Simulation summary

When orthorhombic TaNb5AsBi5 (Imm2, no. 44) is calculated with DFT (PBEsol), the average volume per atom is 21.6 Å³/atom.
In experiments on TiNBr (Pmmn), the volume is 18.26 Å³/atom (diffraction). We ran MACE-MPA-0+D3(BJ) (machine-learned potential) on rhombohedral TiNBr (R-3m, no. 166) and found that its average volume per atom is 16.8 Å³/atom.
When Ba3HfTiSnO9 (P3m1) is calculated with DFT (PBEsol), the ω_max(Γ) of the simulation cell is 783.6 1/cm and the ΔH_mix relative to Ba3HfSn2O9 (P-3m1) and Ba3HfTi2O9 (P-3m1) is -1.675 meV/atom.
When cubic LiTiRhPb (F-43m, no. 216) (+1% uniaxial deformation along [001]) is calculated with r2SCAN meta-GGA, the elastic strain energy is 0.408 meV/atom and the uniaxial stress (+ tensile, − compressive) is 0.810 GPa.
When tetragonal YScCu2O2Se2 (P4mm, no. 99) is calculated with r2SCAN+D3(BJ)-ATM, the static dielectric constant ε0 is 25.5.
When orthorhombic TiV (Cmmm, no. 65) (in the unit cell of TiNb) is calculated with HSE06 hybrid DFT, the magnetization M is 1.50 Bohr magnetons per atom.
We ran HSE06+D3(BJ) on trigonal GeZr4S3Se7 (P3m1, no. 156) and found that its average volume per atom is 22.5 Å³/atom.
When cubic Zn6GeO8 (Fm-3m, no. 225) is calculated with MACE-MPA-0 (machine-learned potential), the ΔHf is -1.53 eV/atom.
We ran HISS on tetragonal SrRhGa (P4/nmm, no. 129) ((001) plane strained biaxially by -1.5%) and found that its average volume per atom is 23.9 Å³/atom.
We ran DFT (PBEsol) on orthorhombic BaMgS2 (Pnma, no. 62) and found that its hole eff. mass (directional harmonic avg.) is 0.665 m₀, its polycrystalline shear modulus in the Voigt-Reuss-Hill approximation is 19.55 GPa, its VRH-averaged elastic modulus E is 48.88 GPa, its νH is 0.250, its longitudinal acoustic velocity (polycrystalline average) is 3.982 km/s and its polycrystalline transverse sound velocity is 2.299 km/s.
We ran DFT-LDA on β1-PdZn and found that its calculated energy gap is 0.00 eV.
When monoclinic Ni8AgAu (P2/m, no. 10) is calculated with r2SCAN+rVV10, the average volume per atom is 12.0 Å³/atom.
We ran r2SCAN meta-GGA on orthorhombic NiAl (Amm2, no. 38) (in the unit cell of AgAl) and found that its electronic density of states near the Fermi level (within about 0.2 eV) is 0.550 states/eV per atom.
When trigonal BaCa2Br6 (P-31m, no. 162) (+2.4% uniaxial deformation along [0001]) is calculated with PET-OMat-S (machine-learned potential), the lowest Γ-point phonon frequency excluding acoustic modes (imaginary reported as negative) is 28.87 1/cm.
We ran PET-OMat-S (machine-learned potential) on monoclinic Ga3AlN3Sb (Cm, no. 8) ((001) plane strained biaxially by -1.2%) and found that its lowest Γ-point phonon frequency excluding acoustic modes (imaginary reported as negative) is 107.0 1/cm.
We ran DFT (PBEsol) on trigonal Y2ZnAl3 (P3m1, no. 156) and found that its resistivity–mean free path product in the basal plane is 18.11 10⁻¹⁶ Ω m², its ρ0λ along c is 31.86 10⁻¹⁶ Ω m², its νH is 0.188, its longitudinal acoustic velocity (polycrystalline average) is 6.039 km/s, its polycrystalline transverse sound velocity is 3.742 km/s and its elastic Debye temperature θD is 450.7 K.